* Ga5PAs4 (space group R3m): GFN1-xTB (tight binding) volume 23.7 Å^3/atom
* cubic CoPt (space group Pm-3m): r2SCAN volume 13.8 Å^3/atom [lab value: CoPt (P4/mmm): volume 13.34 Å³/atom (diffraction)]
* trigonal SbGaPAs (space group P3m1): PBEsol volume 26.7 Å^3/atom
* tetragonal WMoGe2Si2 (space group P4mm), +0.5% uniaxial strain along [110]: PBE volume 14.6 Å^3/atom